DFT results

Q: What does PBEsol give for SiC2N4 in Pn-3m (remark: without LO-TO splitting)?
A: The top zone-centre optical mode is 2422 cm-1.

Task: estimate the rVV10 result for As4Se5 in P21/m (on the lattice of As4S5) (remark: without LO-TO splitting).
Answer: top zone-centre optical mode 237 cm-1

Task: estimate the PBEsol result for In2Al3As5 in I-4m2 (remark: without LO-TO splitting).
Answer: top zone-centre optical mode 365 cm-1

Task: estimate the SevenNet-0 (machine-learned potential) result for Sn3Pb7 in No. 12 (remark: without LO-TO splitting).
Answer: top zone-centre optical mode 72 cm-1

Task: estimate the GFN1-xTB (tight binding) result for AgBrCl in No. 11 (+2% [010] uniaxial strain) (remark: doubtful: it relaxed to a cell whose proportions differ from the given one's by over 8%; without LO-TO splitting).
Answer: top zone-centre optical mode 204 cm-1

Task: estimate the r2SCAN result for In2ScLuN4 in No. 139 (pressure: 8 GPa) (remark: without LO-TO splitting).
Answer: top zone-centre optical mode 534 cm-1

Q: What does PBEsol give for Au3In2As5 in No. 160 (using the In2Au3Sb5 cell parameters) (remark: without LO-TO splitting)?
A: The top zone-centre optical mode is 157 cm-1.

Task: estimate the HSE06 result for GeSb3 in No. 166 (remark: without LO-TO splitting).
Answer: top zone-centre optical mode 169 cm-1

Task: estimate the PBEsol result for WNbGe2Si2 in No. 99 (remark: without LO-TO splitting).
Answer: top zone-centre optical mode 377 cm-1

Task: estimate the LDA result for Sr2Au in Fm-3m (remark: without LO-TO splitting).
Answer: top zone-centre optical mode 128 cm-1

Q: What does HSE06 give for VMoF6 in R-3 (+1.5% uniaxial strain along [11-20]) (remark: without LO-TO splitting)?
A: The top zone-centre optical mode is 628 cm-1.

Task: estimate the HSE06 result for NiB4 in No. 166 (biaxial ε_∥ = +1%, (0001) plane) (remark: without LO-TO splitting).
Answer: top zone-centre optical mode 983 cm-1

Task: estimate the PBEsol result for MgSe2 in No. 166 (remark: without LO-TO splitting).
Answer: top zone-centre optical mode 276 cm-1

Q: What does SevenNet-0 (machine-learned potential) give for Al2PtHf6 in No. 189 (biaxial ε_∥ = -3%, (11-20) plane) (remark: without LO-TO splitting)?
A: The top zone-centre optical mode is 243 cm-1.

Task: estimate the BLYP result for In2O3 in P63/mmc (at 6 GPa) (remark: without LO-TO splitting).
Answer: top zone-centre optical mode 574 cm-1
Experimentally, In2O3 (Ia-3) has a highest zone-centre phonon of 636 cm⁻¹ (at 10 K, by Raman spectroscopy, on a single crystal).

Task: estimate the rVV10 result for Sn2TiSe6 in No. 12 (using the HfSn2Se6 cell parameters) (remark: without LO-TO splitting).
Answer: top zone-centre optical mode 235 cm-1

Task: estimate the r2SCAN result for Cu2GeTe3 (copper germanium telluride) in No. 44 (biaxially strained by +2% in the (010) plane, cell otherwise fixed) (remark: without LO-TO splitting).
Answer: top zone-centre optical mode 210 cm-1

Task: estimate the Stillinger-Weber (force field) result for ordered Cd0.5Hg0.5Se in No. 8 (biaxial ε_∥ = -1.5%, (001) plane) (remark: without LO-TO splitting).
Answer: top zone-centre optical mode 249 cm-1

Task: estimate the r2SCAN result for Sn2TlRbCl6 in No. 146 (using the RbTlPb2Cl6 cell parameters) (remark: without LO-TO splitting).
Answer: top zone-centre optical mode 263 cm-1

Task: estimate the PBEsol result for BeCN2 in No. 122 (remark: without LO-TO splitting).
Answer: top zone-centre optical mode 2167 cm-1

Task: estimate the PET-OMat-S (machine-learned potential) result for AlGaAsSb in No. 156 (remark: without LO-TO splitting).
Answer: top zone-centre optical mode 313 cm-1

Task: estimate the r2SCAN result for 2H-aluminum phosphide (pressure: 6 GPa) (remark: without LO-TO splitting).
Answer: top zone-centre optical mode 471 cm-1

Q: What does HSE06 give for ordered Mg0.8Zn0.2S in No. 87 (remark: without LO-TO splitting)?
A: The top zone-centre optical mode is 298 cm-1.

Task: estimate the PBEsol result for Ga4NAs2Sb in No. 82 (remark: without LO-TO splitting).
Answer: top zone-centre optical mode 507 cm-1

Task: estimate the HSE06 result for Ag2SrS2 in No. 164 (remark: without LO-TO splitting).
Answer: top zone-centre optical mode 253 cm-1

Q: What does EAM (force field) give for AlZr2Au3 in P4/mmm (remark: without LO-TO splitting)?
A: The top zone-centre optical mode is 194 cm-1.

Task: estimate the HISS result for ZnAgNi2 in No. 225 (pressure: 16 GPa) (remark: without LO-TO splitting).
Answer: top zone-centre optical mode 277 cm-1

Task: estimate the PBEsol result for AlBN2 in No. 26 (biaxial ε_∥ = -2.4%, (100) plane) (remark: without LO-TO splitting).
Answer: top zone-centre optical mode 1066 cm-1

Q: What does PBEsol give for AuAgNi8 in No. 10 (remark: without LO-TO splitting)?
A: The top zone-centre optical mode is 305 cm-1.

Q: What does PET-OMAD-S (machine-learned potential) give for AgInSe2 (silver indium selenide) in No. 166 (-0.75% [1-100] uniaxial strain) (remark: without LO-TO splitting)?
A: The top zone-centre optical mode is 159 cm-1.
In experiments on unstrained AgInSe2 (I-42d), the highest zone-centre phonon is 219 cm⁻¹ (single crystal, polarised far-infrared reflectivity at room temperature).

Task: estimate the r2SCAN result for Sc2SiO5 (scandium oxyorthosilicate) in No. 141 (remark: without LO-TO splitting).
Answer: top zone-centre optical mode 966 cm-1

Task: estimate the HSE06 result for Ga2PdPtTi2 in No. 187 (pressure: 16 GPa) (remark: without LO-TO splitting).
Answer: top zone-centre optical mode 344 cm-1